## CoAl [P213]
r²SCAN+SOC results
volume: 11.8 Å³/atom

## Rb6Au2IBr3 [C2]
PET-MAD-S 1.6+D3(BJ) (machine-learned potential) results
volume: 41.8 Å³/atom

## Li2ZnI4 [Cmmm]
r²SCAN+D3(BJ) results
volume: 29.0 Å³/atom
experiment: Li2ZnI4 (Pnma): volume 31.79 Å³/atom (diffraction)

## Ru2NiAl3 [P-3m1], +3% isotropic strain within the (0001) plane
HSE06 results
volume: 13.2 Å³/atom